Simulation summary

We ran PBE0 on ordered AlP0.5As0.5 in No. 115 (strained +4.5% in shear between [100] and [001]) and found that its calculated VBM–CBM gap is 2.53 eV. When MoSnS4 in No. 187 (-2.4% isotropic strain within the (0001) plane) is calculated with PBEsol0, the calculated VBM–CBM gap is 1.43 eV. We ran rev-vdW-DF2 on AgNi in No. 123 and found that its calculated VBM–CBM gap is 0.00 eV. We ran PBEsol+D3 on Cd6S5Se in No. 156 and found that its calculated VBM–CBM gap is 0.75 eV. When 2H-WTe2 (-3% isotropic strain within the (0001) plane) is calculated with rev-vdW-DF2, the calculated VBM–CBM gap is 0.61 eV. In experiments on WTe2 (Pmn21), the band gap is 0.07 eV (nanostructure, 1 layer, micro-focus laser ARPES at 30-40 K). When ordered YScAl0.5In0.5N3 in No. 10 is calculated with mBJ, the calculated VBM–CBM gap is 1.65 eV. We ran PBE+rVV10L on BaCd2S3 in Cmmm and found that its calculated VBM–CBM gap is 0.00 eV. We ran rSCAN on TaW5 in No. 65 and found that its calculated VBM–CBM gap is 0.00 eV. When ordered Cs0.5K0.5Br0.5I0.5 in No. 99 (-2% isotropic strain within the (100) plane) is calculated with PBEsol, the calculated VBM–CBM gap is 3.90 eV. We ran MS2 on beta-PdBi2 and found that its calculated VBM–CBM gap is 0.00 eV. In the lab, it shows a band gap of 0 eV (β, a metal, no gap). When Al2SiO5 in No. 15 is calculated with LDA, the calculated VBM–CBM gap is 5.94 eV. In experiments on Al2SiO5 (Pnma), the band gap is 9.1 eV (single crystal, XPS valence edge plus core-level electron energy loss onset). When InAl2AsSb2 in P3m1 (on the lattice of GaAl2AsSb2) is calculated with PBE, the calculated VBM–CBM gap is 0.00 eV. We ran HSE06 on MnTiSr2O6 in No. 225 (remark: not the ground state) and found that its calculated VBM–CBM gap is 2.52 eV. We ran r2SCAN0 on Cd2STe in P3m1 and found that its calculated VBM–CBM gap is 1.87 eV. We ran PBE0 on zinc-blende AlP in F-43m (+1.12% shear strain between [110] and [001]) and found that its calculated VBM–CBM gap is 2.88 eV. Experiment gives unstrained AlP (F-43m) a band gap of 2.45 eV (300 K, indirect). When PbSi5C3Ge3 in No. 156 (at 4 GPa) is calculated with r2SCAN, the calculated VBM–CBM gap is 0.00 eV. We ran HSE06 on Hg2PbSSe2 in No. 164 and found that its calculated VBM–CBM gap is 0.00 eV. When ordered PbTe0.5Se0.5 in No. 123 is calculated with rev-vdW-DF2 (remark: doubtful: the gap is so narrow that the bands may be crossed or inverted), the calculated VBM–CBM gap is 0.13 eV. Experimentally, PbTe0.5Se0.5 (alloy, Fm-3m) has a band gap of 0.3 eV (300 K, optical gap). We ran HSE06 on VNbO4 in Cmmm and found that its calculated VBM–CBM gap is 0.00 eV. When a sheet of Hf3Se5S (+2.4% biaxial strain in its plane) is calculated with PBE, the calculated VBM–CBM gap is 1.00 eV. When Ni2KSe2 in No. 139 ((001) in-plane biaxial strain of +2%, no out-of-plane cell relaxation) is calculated with PBEsol, the calculated VBM–CBM gap is 0.00 eV. As measured, unstrained Ni2KSe2 (I4/mmm) has a band gap of 0 eV (a metal, no gap). When AgTe in No. 216 is calculated with SCAN, the calculated VBM–CBM gap is 0.00 eV. Measurements on AgTe (orthorhombic, Pnma) find a band gap of 0.73 eV. When SnSi2 in No. 74 (strained +1.5% in shear between [100] and [001]) is calculated with PBE, the calculated VBM–CBM gap is 0.00 eV. When orthorhombic SiSe2 is calculated with GW (G0W0 from PBE), the calculated VBM–CBM gap is 3.16 eV. In the lab, SiSe2 (phase not stated) shows a band gap of 2.4 eV. We ran SCAN on Ni3CoHf6Si6 in No. 8 (+1.5% isotropic strain within the (001) plane) and found that its calculated VBM–CBM gap is 0.00 eV. We ran PBE+D3(BJ) on an atomically thin sheet of GeSSe (in-plane strain: +3%, biaxial) and found that its calculated VBM–CBM gap is 0.28 eV. When In4Ag in No. 139 (fixed CuIn4 cell) is calculated with PBEsol, the calculated VBM–CBM gap is 0.00 eV. We ran LAK on cubic SnTe and found that its calculated VBM–CBM gap is 0.00 eV. In experiments on SnTe (Fm-3m), the band gap is 0.2 eV. We ran LDA on HfSiO4 in No. 65 and found that its calculated VBM–CBM gap is 1.76 eV. In the lab, HfSiO4 (amorphous) shows a band gap of 6.0 eV. When cubic perovskite CsCaF3 in Pm-3m is calculated with GW (G0W0 from PBE), the calculated VBM–CBM gap is 10.40 eV. We ran revTPSS on Al3Ga2InAs6 in No. 6 and found that its calculated VBM–CBM gap is 1.07 eV. When InGaN2 in R3m (+0.5% uniaxial strain along [0001]) is calculated with PBEsol, the calculated VBM–CBM gap is 0.16 eV. Experimentally, In0.5Ga0.5N (alloy, wurtzite, P63mc) has a band gap of 1.75 eV (film, 295 K, optical absorption).